Computed values

Q: What does MACE-MPA-0 (machine-learned potential) give for AlNbCO (#156)?
A: The formation energy is -0.9 eV/atom.

Q: What does WC give for PdAuSnSb (#156)?
A: The formation energy is -0.3 eV/atom.

Q: What does DFT-PBEsol give for layered LCO?
A: The formation energy is -1.6 eV/atom.
Measurements on LiCoO2 (R-3m) find a formation enthalpy of -679.6 kJ/mol (powder, 300 K).

Q: What does DFT (LDA) give for PbGeSeTe (#160)?
A: The formation energy is -0.3 eV/atom.

Q: What does DFT (r2SCAN) give for LaAl2Ge2 (#164)?
A: The formation energy is -0.6 eV/atom.

Q: What does SCAN give for WSiC2 (#115)?
A: The formation energy is 0.5 eV/atom.

Task: estimate the vdW-DF result for Pd3Pb (Pm-3m).
Answer: formation energy -0.2 eV/atom
Experiment gives it a formation enthalpy of -118.4 kJ/mol (high-temperature direct synthesis calorimetry).

Q: What does DFT (LDA) give for HfZrCN (#156)?
A: The formation energy is -1.5 eV/atom.

Task: estimate the DFT-PBEsol result for CaP6 (Pm-3m).
Answer: formation energy 0.6 eV/atom

Task: estimate the DFT-PBEsol result for WMoCSi (P3m1).
Answer: formation energy -0.1 eV/atom

Task: estimate the DFT (r2SCAN) result for TaN (P-62m).
Answer: formation energy -1.4 eV/atom
Experimentally, TaN (phase not stated) has a formation enthalpy of -58.2 kcal/mol (298 K).

Q: What does DFT-PBEsol give for ordered Mg0.5Zn0.5Se (#160)?
A: The formation energy is -0.9 eV/atom.